Simulation summary

Task: estimate the r²SCAN result for rhombohedral C1 N3 Y8 in R-3m.
Answer: density 4.89 g/cm³, energy above competing phases 51 meV/atom, cohesive energy 5.61 eV/atom and states at Fermi level 0.47 per eV per atom

Q: What does r²SCAN give for orthorhombic Al1 C1 N1 Si1 in Pmn21?
A: The density is 3.24 g/cm³, the energy above competing phases is 53 meV/atom and the cohesive energy is 6.08 eV/atom.

Task: estimate the r²SCAN+U+rVV10 result for β′-MoO3.
Answer: net magnetic moment 0.0 μB/atom

Task: estimate the r²SCAN result for orthorhombic Ca3 Ga1 Pt3 in Cmcm.
Answer: bulk modulus 78 GPa

Task: estimate the r²SCAN result for the orthorhombic Fe1 Mn2 Sn1(110) surface in Imm2.
Answer: surface energy 1.4 J/m2

Q: What does an estimate of Ce³⁺'s light (PBEsol ΔSCF and a learned potential's force constants, scaled to measurement) give for orthorhombic Gd2 O5 Si1 in Pnma?
A: The estimated energy of Ce³⁺'s 5d-4f emission is 3.07 eV.

Task: estimate the r²SCAN result for trigonal Ba12 La8 Nb7 O60 Ta1 Ti8 in P3m1.
Answer: formation energy -3.4 eV/atom

Task: estimate the the study of a defect (r²SCAN, against HSE06's band edges) result for P in an interstitial position (P_{i}) in cubic Ga1 In3 O6 in Ia-3.
Answer: defect's formation energy in mid-gap, under the growth that favours it 0.17 eV and interstitial's formation energy in mid-gap, from its element -1.23 eV

Q: What does r²SCAN+rVV10 give for rhombohedral Cs1 Se2 Y1 in R-3m?
A: The bulk modulus is 41 GPa.

Q: What does r²SCAN+rVV10 give for α-Zr(SO4)2?
A: The shear modulus is 40 GPa and the Young's modulus is 105 GPa.

Q: What does r²SCAN+rVV10 give for cubic Pt1 Sc2 Sn1 in Fm-3m?
A: The shear modulus is 22 GPa and the Young's modulus is 61 GPa.

Task: estimate the r²SCAN result for C15 ZrCo2.
Answer: mean energy of a set of vacancies 1.84 eV

Task: estimate the r²SCAN result for the orthorhombic Ga1 La1 O1 S2(111) surface in Pbcm.
Answer: ionization energy 5.8 eV

Task: estimate the r²SCAN+rVV10 result for triclinic I4 La1 in P-1.
Answer: density 4.97 g/cm³, energy above competing phases 30 meV/atom and cohesive energy 3.37 eV/atom

Task: estimate the r²SCAN+rVV10 result for orthorhombic O10 Sn3 Ti2 in Cmm2.
Answer: density 5.97 g/cm³, energy above competing phases 30 meV/atom and cohesive energy 5.74 eV/atom

Q: What does r²SCAN give for tetragonal Nb5 S4 in I4/m?
A: The volume is 17 Å³/atom.

When Cd1 S1 (hexagonal, P63mc) is measured, the density is 4.8 g/cm³. When Cd1 S1 (phase not stated) is measured, the cohesive energy is 132 kcal/mol, or 2.86 eV per atom (four-coordinate structure).
Q: What does r²SCAN give for hexagonal Cd1 S1 in P63mc?
A: The density is 4.72 g/cm³, the energy above competing phases is -414 meV/atom and the cohesive energy is 2.82 eV/atom.

Task: estimate the r²SCAN+rVV10 result for the monoclinic B1 O3 Y1(001) surface in P21/c.
Answer: surface energy 1.0 J/m2

Q: What does r²SCAN give for N in an interstitial position (N_{i}) in orthorhombic Cu2 Ga3 Sr1 in Cmcm?
A: The binding energy of one added N atom is 0.71 eV, the volume that one added N atom takes up is 3.3 Å³ and the change of the cell's net moment with one N atom added is 0.00 μB.

Task: estimate the HSE06 result for monoclinic Ga2 O7 Si2 in P21/c.
Answer: calculated band gap 5.8 eV

Task: estimate the r²SCAN result for Nb2AlC MAX phase in P63/mmc.
Answer: volume 15 Å³/atom

Q: What does HSE06 give for rhombohedral As1 Sb3 Te6 in R3m?
A: The calculated least direct gap is 0.43 eV and the calculated band gap with spin-orbit coupling is 0.00 eV.

Task: estimate the HSE06+D3 result for triclinic Cl4 Pt4 Te3 in P-1.
Answer: volume 24 Å³/atom

Task: estimate the r²SCAN+rVV10 result for triclinic Au1 Cl1 O3 Te1 in P-1.
Answer: volume 18 Å³/atom